Calculated properties

According to Meep, on r2SCAN+U with the gap of HSE06, Li₄Co₃Sn₃Nb₂O₁₆ (Cm) has a wire-grid polarizer extinction ratio at 193 nm of 27.9 dB and an optical transmission through the wire-grid polarizer (WGP) at 193 nm of 31 %.
At the DFT (r2SCAN) level, CaGdPd2As2 (Pmn21) shows a formation energy of -1.16 eV/atom.
At the DFT (r2SCAN) level, BaBe₂N₂ (I4/mcm) shows a theoretical density of 4.53 g/cm^3, a formation energy with respect to competing phases of -109 meV atom⁻¹ and a cohesive energy per atom of 4.99 eV/atom.
At the HSE06+D3 level, Ga₂S₃ (P-3m1) shows a volume of 18.4 Å³ per atom. Measurements on Ga2S3 (Cc) find a volume of 21.34 Å³/atom (294 K, diffraction).
At the DFT (r2SCAN) level, LiSmS₂ (R-3m) shows a volume of 21.5 Å³ per atom.
According to Boltzmann equation in r2SCAN, γ-TeO₂ has a coherence fraction κC/(κP + κC) at 300 K from r2SCAN BTE calculations of 8.14 %, a lattice thermal conductivity anisotropy ratio κ_max/κ_min at 300 K (BTE, r2SCAN) of 1.26, a lattice thermal conductivity along the least conductive direction at 300 K (BTE, r2SCAN) of 2.33 W/(m K), a mean relative phonon linewidth at 300 K (BTE, r2SCAN) of 3.01 % and a r2SCAN direction-averaged lattice thermal conductivity κL at 300 K of 2.54 W/(m K). Experimentally, TeO2 (paratellurite, P41212) has a thermal conductivity of 3 W/(m K) (single crystal).
According to DFT (r2SCAN), CoNi₆Al (P4/mmm) has a largest local moment of 2.10 μB, a magnetization of 0.72 T, a magnitude of the spin polarization at the Fermi level of 63 % and a magnetic energy difference ΔE = E_other − EFM (lowest-energy other order) of 17 meV per magnetic atom.
According to hybrid DFT (HSE06), Mg₂GeO₄ (R-3) has a calculated Eg (direct) of 5.29 eV, a calculated band-gap energy (incl. SOC) of 5.27 eV, a theoretical density of 3.29 g/cm^3 and a formation energy with respect to competing phases of 24 meV atom⁻¹. In the lab, Mg2GeO4 (olivine, Pnma) shows a density of 4.029 g/cm³ (single crystal, 298 K). In the lab, Mg2GeO4 (spinel, Fd-3m) shows an optical gap of 5.1 eV (film, spectroscopic ellipsometry).
According to Boltzmann equation in PBEsol, NaCe₄S₅ (I4/m) (temperature: 300) (remark: without scattering by electrons or spins; metallic, and in good metals electrons carry most of the heat; the lattice part leaves out scattering by electrons, so may be too high) has an average phonon thermal conductivity at 300 K from Boltzmann transport with the PBEsol functional of 36.27 W/(m K), a phonon thermal conductivity κph in the direction where it is lowest, from the Boltzmann equation with the PBEsol functional at 300 K of 29.60 W/(m K) and a PBEsol-BTE phonon thermal conductivity anisotropy factor (maximum/minimum) at T = 300 K of 1.68.
At the HSE06, on the structure from r2SCANh level, calcite-type GaBO₃ (R-3c) shows an ε∞ (HSE06) of 3.35.
At the DFT (r2SCAN) level, Y₂AuSi₃ (Fddd) shows a theoretical density of 6.41 g/cm^3, a formation energy with respect to competing phases of -26 meV atom⁻¹, a cohesive energy per atom of 5.12 eV/atom and a DOS at EF of 0.33 per eV per atom.
According to r2SCAN+rVV10, LaRhTeO₆ (P-31c) has a theoretical density of 6.32 g/cm^3, a formation energy with respect to competing phases of -40 meV atom⁻¹ and a cohesive energy per atom of 5.24 eV/atom.
At the hybrid DFT (HSE06) level, Ca₃Ge₂P₄ (P2₁/c) shows a calculated energy gap of 1.37 eV.
At the hybrid DFT (HSE06) level, Y₄MnS₇ (Cm) shows a calculated energy gap of 1.82 eV.
At the DFT (r2SCAN) level, SrMo₂O₂(P₂O₇)₂ (P2₁/c) shows a modulus of rigidity (G) of 37 GPa and an E-modulus of 97 GPa.
According to r2SCAN+rVV10, wurtzite-stannite Cu₂MgSiSe₄ has a maximum directional lattice thermal conductivity at 300 K from the Boltzmann transport equation with r2SCAN of 3.72 W/(m K).
At the DFT (r2SCAN) level, Sc2Hf3N4 (C2/m) shows a volume of 12.8 Å³ per atom.
According to r2SCAN+U, NaTlNiF₆ (P-31c) (remark: the magnetic order is undecided) has a net magnetic moment μ of 0.22 μB per atom.
At the DFT (r2SCAN) level, Ba₄BiSbO (I4mm) shows an EPC constant λ at a p-type doping level of 0.1 holes/atom (r2SCAN) of 0.15, an ω_log (r2SCAN, 0.1 holes/atom) of 7.1 meV, an anisotropic Tc at a doping of 0.1 holes per atom (r2SCAN) of 0.0 K and a SC transition temperature (r2SCAN, hole-doped, 0.1 h⁺/atom) of 0.0 K.
At the DFT (r2SCAN) level, Fe₂MnGe (Fm-3m) shows a formation energy of 0.01 eV/atom.
According to Boltzmann equation in r2SCAN, SrAl₄O₇ (C2/c) has a coherence fraction κC/(κP + κC) at 600 K from r2SCAN BTE calculations of 19.34 %, a lattice thermal conductivity anisotropy ratio κ_max/κ_min at 600 K (BTE, r2SCAN) of 1.55, a lattice thermal conductivity along the least conductive direction at 600 K (BTE, r2SCAN) of 3.83 W/(m K), a mean relative phonon linewidth at 600 K (BTE, r2SCAN) of 2.43 % and a r2SCAN direction-averaged lattice thermal conductivity κL at 600 K of 4.55 W/(m K).
According to DFT (r2SCAN), the (112) surface of MnGaSn (I4/mmm) has a γ_surf of 0.84 J/m2.
At the Boltzmann equation in r2SCAN level, AgMg₂InS₄ (Cm) shows a mean κ_lat at T = 300 K obtained by solving the phonon Boltzmann equation with r2SCAN force constants of 1.80 W/(m K), a lattice thermal conductivity along the least conductive direction at 300 K (BTE, r2SCAN) of 1.15 W/(m K), a lattice thermal conductivity anisotropy ratio κ_max/κ_min at 300 K (BTE, r2SCAN) of 2.23, a mean relative phonon linewidth at 300 K (BTE, r2SCAN) of 3.10 % and a coherence fraction κC/(κP + κC) at 300 K from r2SCAN BTE calculations of 7.69 %.
According to DFT (r2SCAN), NbMoAl₆ (P4/mmm) has a calculated energy gap of 0.00 eV.